Calculated properties

Within GLLB-SC, InAlAs2 in P3m1 is found to have a conduction-band effective mass of 0.08 m0.

rock-salt tin antimonide in Fm-3m (+1% uniaxial strain along [001], other dimensions held) was studied in DFT-PBEsol, where its calculated band gap equals 0.00 eV. Measurements on unstrained SnSb (alloy, R-3m) find a band gap of 0 eV (metallic, no gap).

HfTe2 in P-3m1 was studied in DFT (LDA) (remark: without LO-TO splitting), where its top zone-centre optical mode equals 185 cm^-1.

Ga2AlBP4 in Pm (-3% biaxial strain in the (001) plane) was studied in PET-MAD-S 1.6 (machine-learned potential), where its energy relative to the unstrained structure equals 22.69 meV atom⁻¹ and its avg. in-plane stress (+ = tension) equals -6.998 GPa.

Within DFT (LDA), Co4Ge7Si in C2 (+1.5% uniaxial strain along [100], other dimensions held) is found to have a D(E) averaged from about 0.4 eV below to about 0.4 eV above E_F of 0.447 states/eV per atom.

Within DFT-PBEsol, TaNbCo4 in P-6m2 (+2.4% biaxial strain in the (0001) plane, other dimensions held) (remark: doubtful) is found to have a shortest Ta–neighbor distance in the first coordination shell of 2.748 Å.

C15 ZrV2 in Fd-3m (+2.4% biaxial strain in the (001) plane) was studied in DFT (LDA), where its volume per atom equals 15.7 Å3/atom. Experiment gives unstrained ZrV2 (Fd-3m) a volume of 17.01 Å³/atom (diffraction).

Within rigid-ion Morse (force field), Sc2ZnSnO6 in P-6m2 is found to have a volume per atom of 12.3 Å3/atom.

Fe3CoB4 in Pm (-1% uniaxial strain along [001]) was studied in DFT-r2SCAN, where its volume per atom equals 7.9 Å3/atom.

Within DFT-PBE, SnGe2Se3 in Cm (-0.8% biaxial strain in the (001) plane) is found to have an energy relative to the unstrained structure of 0.711 meV atom⁻¹ and an avg. in-plane stress (+ = tension) of -0.409 GPa.

Within MACE-MPA-0+D3(BJ) (machine-learned potential), CsCdN3O6 in R3 is found to have a volume per atom of 15.2 Å3/atom. When it is measured, the volume is 14.77 Å³/atom (diffraction).

Ge2Bi2STe4 in Cm was studied in DFT (LDA), where its calculated lowest direct band-gap energy E_dir equals 0.325 eV.